Calculated properties

LaTe$_2$ (Pmmn) by mBEEF => V/N 31.9 A^3/atom; vs measured: LaTe2 (P4/nmm): volume 31.74 Å³/atom (diffraction)
NbS (P-6m2) by GAM => V/N 15.3 A^3/atom; vs measured: volume 15.55 Å³/atom (diffraction)
PdTa (P4/nmm) by EAM (force field) (remark: doubtful: it relaxed to a cell whose proportions differ from the given one's by over 8%) => V/N 17.1 A^3/atom
body-centered cubic Mo, ε_[001] = +1.5%, uniaxial by r2SCAN meta-GGA => V/N 15.8 A^3/atom; vs measured: unstrained Mo (Im-3m): volume 15.58 Å³/atom (diffraction)
MgCdTe2 (Cm) by HSE06 hybrid DFT => V/N 34.5 A^3/atom
Mg$_2$Sr$_2$SeS$_3$ (Pmm2) by DFT-LDA => V/N 22.7 A^3/atom
Ta$_2$TiGe$_6$ (C222) by SevenNet-0 (machine-learned potential) => V/N 16.3 A^3/atom
Al$_4$WTi$_3$ (C2/m) by r2SCAN meta-GGA => V/N 15.7 A^3/atom
SnH$_4$ (I$\bar{4}$3m) by SevenNet-0+D3(BJ) (machine-learned potential) => V/N 19.2 A^3/atom
CdAuCs$_2$I (P4/nmm), at a pressure of 8 GPa by r2SCAN meta-GGA => V/N 31.3 A^3/atom
HfNa$_2$Br$_2$I$_4$ (C2/m) by DFT (PBEsol) => V/N 36.5 A^3/atom
AlCuTe$_2$ (I$\bar{4}$2d), biaxial ε$_∥$ = -1.6%, (001) plane by PET-OMat-S (machine-learned potential) => V/N 27.6 A^3/atom
AlIn3N4 (P-43m) by PET-MAD-S 1.6 (machine-learned potential) => V/N 14.1 A^3/atom
AcCsTeSe (R3m) by SevenNet-l3i5+D3(BJ) (machine-learned potential) => V/N 40.8 A^3/atom
RbCsBr$_2$F$_2$ (I4mm), at a pressure of 4 GPa by DFT (PBEsol) => V/N 24.5 A^3/atom
ZnBe$_3$RbPAs$_2$ (Pmm2) by DFT (PBEsol) => V/N 18.0 A^3/atom
Al$_6$InMgBa$_2$ (C222) by PET-OMat-S (machine-learned potential) => V/N 25.3 A^3/atom
Ta$_2$SnS$_4$Se$_2$ (C2/m) by r2SCAN+D3(BJ) => V/N 21.7 A^3/atom
β-SrCN2 (R-3m), at 2 GPa by TPSS => V/N 16.9 A^3/atom; vs measured: SrCN2 (R-3m) at ambient pressure: volume 17.12 Å³/atom (293 K, diffraction)
ZnMnLa$_6$N$_2$ (I4/mmm), biaxial ε$_∥$ = -1.2%, (110) plane by DFT (PBEsol) => V/N 22.9 A^3/atom
Au$_2$Cs$_3$I (P4/mmm) by AM05 => V/N 41.6 A^3/atom
cubic antiperovskite SnBa$_3$O by DFT (PBEsol) => V/N 31.3 A^3/atom; vs measured: volume 32.34 Å³/atom (diffraction)
Ga$_2$CuLaIn (I$\bar{4}$m2) by MACE-MPA-0 (machine-learned potential) => V/N 21.0 A^3/atom
Ga3P2As (P3m1), -0.75% biaxial strain in the (0001) plane by PET-OMAD-S (machine-learned potential) => V/N 20.7 A^3/atom
Au$_2$S (Pn$\bar{3}$m) by rMS-RPBEl => V/N 24.7 A^3/atom; vs measured: volume 21.09 Å³/atom (diffraction)
ordered Rb0.8Li0.2I (R-3m) by MACE-MPA-0 (machine-learned potential) => V/N 46.0 A^3/atom
Ga$_2$Al$_2$YSr (Imm2) by DFT (PBEsol) => V/N 20.6 A^3/atom
SnZnNa$_2$SeTe$_3$ (Cm) by DFT (PBEsol) => V/N 33.4 A^3/atom
Sn$_3$AuNi$_4$ (P4/mmm) by r2SCAN meta-GGA => V/N 15.0 A^3/atom
Ir$_3$Rb$_2$CsS$_6$ (Cm), biaxial ε$_∥$ = -1%, (001) plane by r2SCAN meta-GGA => V/N 21.4 A^3/atom
VCrB2 (Amm2) by r2SCAN meta-GGA => V/N 8.6 A^3/atom
Bi$_3$Ir$_4$Hf$_4$Sb (P$\bar{4}$3m) by r2SCAN-L => V/N 21.9 A^3/atom